{"formula": "trigonal Zr₃V₂S₂Se₈", "sg": "P3m1, no. 156", "xc": "vdW-DF-cx", "electronic DOS in a window of about ±0.4 eV centered on the Fermi energy [states/eV per atom]": 0.430, "spin polarization ratio near the Fermi energy [%]": 60.87, "largest single-site spin moment (m_max) [μB]": 1.338}
{"formula": "cubic RbSrLaTeO₆", "sg": "F4̄3m, no. 216", "xc": "BLYP", "computed minimum direct energy gap [eV]": 3.073}
{"formula": "L11 NiCu", "xc": "LAK", "remark": "doubtful", "electronic DOS in a window of about ±0.2 eV centered on the Fermi energy [states/eV per atom]": 0.730, "spin polarization ratio near the Fermi energy [%]": -59.01}
{"formula": "Cd2MgZnTe4", "sg": "P2221", "xc": "GGA-PBEsol", "lattice parameter along the a axis [angstrom]": 6.384, "b lattice parameter [angstrom]": 12.76, "cell length c [angstrom]": 6.348, "ρ_calc [g/cm3]": 5.299, "average distance from each atom to its closest neighbor [angstrom]": 2.718}
{"formula": "tetragonal Ru₂IrNi₂Al₅", "sg": "P4mm, no. 99", "xc": "GGA-PBE", "electronic DOS in a window of about ±0.2 eV centered on the Fermi energy [states/eV per atom]": 0.447}
{"formula": "tetragonal CoGa₃", "sg": "P4₂/mnm, no. 136", "xc": "GGA-PBE", "atomic volume [A^3/atom]": 16.0, "measured": "volume 15.64 Å³/atom (diffraction)"}
{"formula": "orthorhombic ordered Ga₂S₁.₅Te₁.₅", "sg": "Immm, no. 71", "case": "at 2 GPa", "xc": "DFT-LDA", "atomic volume [A^3/atom]": 20.5}
{"formula": "L12 PtNi3", "sg": "Pm-3m", "xc": "GGA-PBE", "atomic volume [A^3/atom]": 12.2}